DFT results

formula	symmetry	system	observed	method	remark	result
rhombohedral VGe<sub>2</sub>Sb	R3m	(11-20) facet, 3.6-Å-thick slab	-	PBEsol	-	surface formation energy 0.84 J m-2
tetragonal K<sub>2</sub>BrCl	P4/mmm	-	-	PBEsol	-	V/N 32.9 Å³/atom
orthorhombic LiMg	Amm2	neutral vacancy on the Li sublattice (VLi), (10-10)-oriented, in-plane biaxial strain of -1.5%, supercell size 32 atoms	-	PBE	-	mean outward displacement of first-shell atoms from the defect site -0.009 Å; maximum host-atom displacement Δr<sub>max</sub> 0.063 Å
Mg2SnSiN4	P21	-	-	rev-vdW-DF2	-	calculated E<sub>g</sub> 2.32 eV
CoPt3Ge2Si2	Pm	neutral Co-on-Si antisite (6-fold site), 32-atom cell, from the pure elements	-	r²SCAN	doubtful: it includes the strain energy of another functional's geometry	energy of formation 1.91 eV
GaBP2	P3m1	-	-	MACE-MPA-0 (machine-learned potential)	-	modulus of rigidity (Hill average) 46.19 GPa; modulus of elasticity (Hill average) 119.0 GPa; elastic stiffness coefficient c<sub>11</sub> 132.0 GPa; elastic stiffness coefficient c<sub>12</sub> 57.20 GPa; elastic stiffness coefficient c<sub>13</sub> 62.04 GPa; elastic stiffness coefficient c<sub>33</sub> 248.7 GPa
2H-WS<sub>2</sub>	P6<sub>3</sub>/mmc	nanosheet, 3-layer stack	WS2 (R3m): electron affinity 3.62 eV (film, 1 layer, inverse photoemission with UPS)	LDA	-	electron affinity (EA) 4.29 eV
TiVS4	P-3m1	neutral V vacancy, under -2.4% of biaxial strain in the (0001) plane, 24-atom cell	-	LDA	-	density of electronic states g(E) within roughly 0.4 eV on either side of the Fermi level 0.435 states/eV per atom
tetragonal LaRhIn<sub>5</sub>	P4/mmm	Pb dopant on an In site (PbIn) (12-fold site), 1 out of 20	-	r²SCAN	-	density of electronic states g(E) within roughly 0.4 eV on either side of the Fermi level 0.401 states/eV per atom
CuAu-ordered AlGaN<sub>2</sub>	-	neutral interstitial N (N<sub>i</sub>), 32-atom simulation cell	-	HSE06@PBE	-	calculated gap between the highest occupied and lowest unoccupied levels 2.386 eV; total spin moment per cell 1 Bohr magnetons; maximum site-projected spin moment 0.236 Bohr magnetons
GaP	-	(110) facet, 9.6-Å-thick slab	electron affinity 3.45 eV (single crystal, (110) face, cleaved surface, approximate preliminary value, photoemission)	HSE06@PBE	-	electron affinity (EA) 4.17 eV
TiNbRu2	P4/mmm	(110) surface, 6.5 Å film	-	revPBE	doubtful: it includes the strain energy of another functional's geometry	surface formation energy 2.06 J m-2
monoclinic Pb<sub>3</sub>ZrTi<sub>2</sub>O<sub>9</sub>	Pm	neutral antisite Zr on the Ti sublattice (ZrTi) (5-fold site), 30-atom simulation cell	-	PBE0	-	calculated widest DOS gap near the Fermi level E<sub>F</sub> 4.168 eV; calculated gap between the highest occupied and lowest unoccupied levels 4.168 eV
pyrite-type PtSb<sub>2</sub>	Pa-3	-	-	LAK	-	density of electronic states g(E) within roughly 0.4 eV on either side of the Fermi level 0.114 states/eV per atom
NiAs-type BiNi	-	(10-10) facet, 3.6-Å-thick slab	-	PW91	doubtful: it includes the strain energy of another functional's geometry	surface formation energy 0.56 J m-2
trigonal CdZnTe<sub>2</sub>	P3m1	(11-20) facet, 9.0-Å-thick slab	-	PBE	-	electron affinity (EA) 3.69 eV
trigonal PtSeTe	P3m1	Sb dopant on a Te site (SbTe), doped with 25% antimony	-	LDA	-	density of electronic states g(E) within roughly 0.4 eV on either side of the Fermi level 0.280 states/eV per atom
monoclinic Zn<sub>5</sub>S<sub>3</sub>Te<sub>2</sub>	C2	(100) facet, 17.8-Å-thick slab	-	HSE06@PBE	-	calculated E<sub>g</sub> 2.04 eV
CdI2-type HfS<sub>2</sub>	-	nanosheet, 4-layer stack	bulk HfS2 (P-3m1): band gap 1.96 eV	LDA (VWN)+SOC	-	calculated E<sub>g</sub> 0.81 eV
orthorhombic MoPt<sub>2</sub>	Immm	(010) facet, 5.9-Å-thick slab	-	PBE	doubtful: it includes the strain energy of another functional's geometry	surface formation energy 2.82 J m-2
cubic Sr	Im-3m	(311) facet, 6.5-Å-thick slab	Sr (Fm-3m): work function 2.7 eV (photoelectric, photocathode table)	PBEsol	-	work function 2.61 eV
cubic CsCl	Pm-3m	Se dopant on a Cl site (SeCl), 1 out of 16	-	PBEsol	-	total spin moment per cell 1 Bohr magnetons; maximum site-projected spin moment 0.928 Bohr magnetons
tetragonal CrB	-	(110) facet, 4.1-Å-thick slab	-	PBEsol	-	density of electronic states g(E) within roughly 0.4 eV on either side of the Fermi level 0.697 states/eV per atom
hexagonal InGaTe<sub>2</sub>	P-6m2	Pb dopant on an In site (PbIn), 1 out of 8	-	PBE+D3(BJ)	doubtful: the moment doesn't fit the electron count, so bands are partly filled on this k-mesh	total spin moment per cell 0.556 Bohr magnetons; maximum site-projected spin moment 0.050 Bohr magnetons